Simulation summary

* Fe2Ga in Cmmm, external pressure of 6 GPa: MACE-MPA-0 (machine-learned potential) V/N 12.5 Å³/atom
* LaPt5 in P6/mmm: PBEsol V/N 18.2 Å³/atom [experiment: volume = 18.42 Å³/atom (diffraction)]
* Ni4SiGe3 in Pm: MACE-MPA-0 (machine-learned potential) V/N 13.3 Å³/atom
* rock-salt NaF in Fm-3m, +2% biaxial strain in the (111) plane: PET-OMat-S+D3(BJ) (machine-learned potential) V/N 12.6 Å³/atom [experiment: unstrained NaF (Fm-3m): volume = 12.44 Å³/atom (303 K, diffraction)]